First-principles data

Ga<sub>4</sub>PAs<sub>3</sub> (R3m), -1.5% uniaxial deformation along [0001]; PBE; effective mass of electrons: 0.04 m0 [measured: GaP0.25As0.75 (alloy, F-43m): electron mass = 0.15 m_e (5.7e+18 carriers per cm³, 300 K, n-type, reflectivity and Faraday rotation)]
CaFCl (P4/nmm), biaxial ε<sub>∥</sub> = -1.5%, (001) plane; LDA; effective mass of electrons: 0.59 m0
Sr<sub>2</sub>OS (R-3m); r2SCAN; effective mass of electrons: 0.47 m0
Hf3Si3N8 (C2); GLLB-SC; effective mass of electrons: 0.73 m0
MgCd<sub>2</sub>ZnS<sub>4</sub> (P3m1), +1.6% uniaxial deformation along [11-20]; LDA; effective mass of electrons: 0.15 m0
alpha-gallium mononitride, biaxial ε<sub>∥</sub> = -1.5%, (0001) plane; PBE+D3(BJ); effective mass of electrons: 0.17 m0 [measured: unstrained GaN (α, P63mc): electron mass = 0.21 m_e (Γ conduction band minimum)]
PbMgSSe (Pmm2); GLLB-SC; effective mass of electrons: 0.49 m0
Pb<sub>5</sub>STe<sub>4</sub> (I4/mmm); r2SCAN; effective mass of electrons: 0.22 m0
K<sub>4</sub>CdP<sub>2</sub> (R-3m), +1.6% [11-20] uniaxial strain, lateral dimensions fixed; r2SCAN; effective mass of electrons: 0.29 m0
ZrSeS (P3m1); PBE+D3(BJ); effective mass of electrons: 0.56 m0
Hf<sub>3</sub>Se<sub>5</sub>S, nanosheet, under an in-plane biaxial strain of +0.8%; PBE; effective mass of electrons: 0.37 m0
Pb<sub>2</sub>SrTi<sub>3</sub>O<sub>9</sub> (Amm2), fixed Ba<sub>2</sub>SrTi<sub>3</sub>O<sub>9</sub> cell; PBEsol; effective mass of electrons: 0.77 m0
gaspéite (nickelous carbonate), +2% uniaxial deformation along [11-20]; PBEsol (remark: doubtful); effective mass of electrons: 7.52 m0
ScBa<sub>2</sub>NbO<sub>6</sub> (P4/mmm), biaxial ε<sub>∥</sub> = +4.5%, (001) plane; PBEsol (remark: doubtful); effective mass of electrons: 0.47 m0
half-Heusler TaFeSb (F-43m), -0.5% biaxial strain in the (001) plane; GLLB-SC (remark: doubtful); effective mass of electrons: 0.36 m0
Ga2Al2SbAs3 (R3m); PBEsol; effective mass of electrons: 0.04 m0
PbTi<sub>2</sub>SnO<sub>6</sub> (P4/mmm), at 6 GPa; PBE (remark: doubtful); effective mass of electrons: 0.67 m0
monoclinic hafnium(IV) oxide (P2<sub>1</sub>/c), -1.5% uniaxial deformation along [010]; PBE; effective mass of electrons: 1.77 m0
HfZrO4 (Pc); LDA (remark: doubtful); effective mass of electrons: 1.91 m0
rock-salt ZnO (Fm-3m), -1.6% biaxial strain in the (001) plane; GLLB-SC; effective mass of electrons: 0.23 m0 [measured: unstrained ZnO (P63mc): electron mass = 0.24 mₑ]
Sn2GeSiO8 (Cmmm), +0.75% uniaxial strain along [010]; PBEsol (remark: doubtful: the differences between the cells may be largely numerical noise or rounding); effective mass of electrons: 0.22 m0
TeGeO4 (Cmmm); PBE+D3; effective mass of electrons: 0.86 m0
rutile titanium(IV) oxide, biaxial ε<sub>∥</sub> = +3%, (001) plane; PBEsol (remark: doubtful); effective mass of electrons: 0.81 m0 [measured: unstrained TiO2 (anatase, I41/amd): electron mass = 1 m_e (approximate)]
Ca<sub>2</sub>PH (P3m1); PBEsol; effective mass of electrons: 1.14 m0
ZrSi<sub>4</sub>GeN<sub>8</sub> (I-4), biaxial ε<sub>∥</sub> = -0.8%, (001) plane; GFN1-xTB (tight binding); effective mass of electrons: 3.70 m0
HfSiO<sub>4</sub> (hafnium(IV) silicate) (R-3m), biaxial ε<sub>∥</sub> = +0.75%, (0001) plane; PBE; effective mass of electrons: 0.65 m0
Ba3HfTi2O9 (Cmmm); revTPSS; effective mass of electrons: 0.66 m0
Si<sub>3</sub>N<sub>4</sub> (trisilicon tetranitride) (Fd-3m), fixed Ge<sub>3</sub>N<sub>4</sub> cell; LDA; effective mass of electrons: 0.39 m0 [measured: Si3N4 (amorphous): electron mass = 0.5 m_e (film, approximate value)]
Li<sub>2</sub>TaNbO<sub>6</sub> (R-3); MS2; effective mass of electrons: 0.61 m0
8H-zinc monosulfide (P6<sub>3</sub>mc), +2.4% (0001) biaxial strain, out-of-plane dimension fixed; r2SCAN; effective mass of electrons: 0.19 m0 [measured: unstrained ZnS (hexagonal (C6v)): electron mass = 0.28 m_e (single crystal)]
ScTaO4 (Cmmm); PBE (remark: doubtful); effective mass of electrons: 0.86 m0
Mn<sub>2</sub>SSe (C2/m), +0.8% uniaxial deformation along [001]; PBEsol (remark: doubtful: the gap is so narrow that the bands may be inverted); effective mass of electrons: 0.80 m0